Formula & Space group & System & Method & Remark & Result & experimental value \\
\hline
SbGaS2Se & Cmc21 & - & TASK & - & median of the optical transition energies 5.224 eV & - \\
tetragonal NaIF & I4/mmm, no. 139 & - & WC & - & E$_{form}$ -1.92 eV/atom & - \\
tetragonal Bi$_4$CuAu$_4$ & I$\bar{4}$2m, no. 121 & under 4 GPa & vdW-DF3-opt1 & - & mean atomic volume 22.9 Å³ per atom & - \\
V6TeSe & P3 & at 12 GPa & PBEsol & - & average DOS within approximately ±0.4 eV of the Fermi level 0.577 states/eV per atom & - \\
rhombohedral Sb$_2$Se$_2$Te & R$\bar{3}$m, no. 166 & - & r2SCAN+D3(BJ) & - & mean atomic volume 28.8 Å³ per atom & Sb2Se2Te (R3m): volume 28.79 Å³/atom (diffraction) \\
rhombohedral WLu$_6$O$_{12}$ & R$\bar{3}$, no. 148 & - & r2SCAN & doubtful & m$_h$* (harmonic average over directions) 2.138 m_e & - \\
In2Ga2B4AsP7 & P1 & P1 order with 25% unlike pairs & HSE06 & - & calculated band gap E$_g$ 0.85 eV & - \\
orthorhombic SnCu$_2$Te$_3$ & Imm2, no. 44 & under 1 GPa & HSE12s & doubtful & calculated band gap E$_g$ 0.35 eV & - \\
monoclinic ordered MgPbP$_{1.5}$As$_{0.5}$ & C2, no. 5 & - & PBEsol & - & lowest zone-center optical phonon frequency (negative if imaginary) 51.77 cm-1 & - \\
Zn4S3Se & P-4m2 & - & Stillinger-Weber (force field) & - & C44 30.20 GPa; Poisson's ratio (Hill) 0.349; aggregate compressional wave velocity V$_P$ 5.179 km/s; transverse acoustic velocity v$_T$ in polycrystalline form 2.491 km/s; elastic-constant Debye temperature T$_D$ 304.1 K & - \\
orthorhombic tridymite (SiO$_2$) & C222$_1$, no. 20 & -2% uniaxial strain parallel to [100] & MS-B86bl & - & calculated E$_g$ (direct) 6.305 eV & unstrained SiO2 (P42/mnm): optical gap 8.75 eV (single crystal, 290 K, optical absorption threshold) \\
orthorhombic ordered Ga$_{0.5}$Al$_{0.5}$P$_{0.5}$As$_{0.5}$ & Pmm2, no. 25 & under 6 GPa & GW (G0W0 from r2SCAN) & - & calculated band gap E$_g$ 1.85 eV & - \\
Ba2TiSnO6 & P4/mmm & -0.75% uniaxial strain along [001] & PBEsol & - & mean atomic volume 13.2 Å³ per atom & - \\
rhombohedral B$_2$AsBi & R3m, no. 160 & -1% uniaxial strain parallel to [11$\bar{2}$0] & PET-MAD-S 1.6+D3(BJ) (machine-learned potential) & - & strain energy 1.125 meV per atom; σ$_{uniaxial}$ (tensile > 0) -2.134 GPa & - \\
tetragonal NiPt$_2$Fe & P4/mmm, no. 123 & under +6.75% shear between [110] and [001] & HSE06 & - & calculated band gap E$_g$ 0.00 eV & - \\
MnCoCd2 & P4/mmm & - & rVV10 & without LO-TO splitting & ω$_{max}$(Γ) 215 cm-1 & - \\
wurtz-stannite ZnCu$_2$SiS$_4$ & - & - & r2SCAN0 & - & calculated E$_g$ (direct) 3.688 eV & smallest direct gap 3.32 eV (wurtz-stannite, 300 K) \\
KLi3H4Se4 & P2 & - & PBEsol & without LO-TO splitting & ω$_{max}$(Γ) 2274 cm-1 & - \\
cubic RhFe$_4$Cr & F$\bar{4}$3m, no. 216 & - & r2SCAN & - & average DOS within approximately ±0.2 eV of the Fermi level 0.927 states/eV per atom; electron spin polarization in an energy window around E$_F$ 73.28 %; largest local spin magnetic moment μ$_{spin}$ 3.200 Bohr magnetons & - \\
YAl$_6$BN$_8$ & P3m1 & - & r2SCAN & - & m$_h$* (harmonic average over directions) 1.213 m_e & - \\
monoclinic NbAlSr$_2$O$_6$ & C2/m, no. 12 & - & HSE06 & - & calculated band gap E$_g$ 4.59 eV & - \\
trigonal SnGe$_2$SeTe$_2$ & P$\bar{3}$m1, no. 164 & under biaxial strain of +2% in the (11$\bar{2}$0) plane & OFR2 & - & average DOS within approximately ±0.2 eV of the Fermi level 0.027 states/eV per atom & - \\
monoclinic HfHg$_3$Se$_2$Br$_6$ & P2$_1$/c, no. 14 & under +1.12% shear between [100] and [010] & r2SCAN50 & - & calculated E$_g$ (direct) 5.709 eV & - \\
hexagonal BiCu$_2$Ba$_2$As & P$\bar{6}$m2, no. 187 & under 1 GPa & MGGAC & - & average DOS within approximately ±0.4 eV of the Fermi level 0.174 states/eV per atom & - \\
monoclinic Ta$_2$ZnO$_6$ & C2, no. 5 & under biaxial strain of -2.4% in the (001) plane & PBEsol & - & strain energy 11.57 meV per atom; direction-averaged in-plane stress σ$_{ip}$ (positive for tension) -5.849 GPa & - \\
triclinic Pt$_2$SnZrSe$_8$ & P1, no. 1 & under biaxial strain of -2% in the (001) plane & rev-vdW-DF2 & - & strain energy 5.439 meV per atom; direction-averaged in-plane stress σ$_{ip}$ (positive for tension) -1.778 GPa & - \\
Cs3NbO4 & Imm2 & - & DD-r2SCANH & - & calculated E$_g$ (direct) 6.473 eV & - \\
orthorhombic TlOBr & Pmmn, no. 59 & - & CAM-B3LYP & - & calculated band gap E$_g$ 4.08 eV & - \\
hexagonal GaAlZn$_4$O$_7$ & P6$_3$/mmc, no. 194 & under biaxial strain of +3% in the (0001) plane & CHGNet 0.3.0+D3(BJ) (machine-learned potential) & - & strain energy 16.03 meV per atom; direction-averaged in-plane stress σ$_{ip}$ (positive for tension) 7.301 GPa & - \\
tetragonal AlPt$_2$Ti & P4/mmm, no. 123 & under biaxial strain of -2% in the (001) plane & SCAN & doubtful & strain energy 7.374 meV per atom & - \\
CSe2 & Pa-3 & at 1 GPa & G0W0+BSE & - & binding energy E$_{bind}$ of the lowest momentum-direct exciton 1.325 eV; lowest bright exciton energy 2.872 eV; refractive index n at 589 nm with electron-hole interaction 2.236 & - \\
rhombohedral InTlF$_6$ & R$\bar{3}$, no. 148 & same cell size and shape as BiInF$_6$ & r2SCAN & - & nearest-neighbor distance averaged over all atoms 2.104 Å; ⟨d$_{NN}$⟩ (Tl site, 6-fold coordination) 2.181 Å & - \\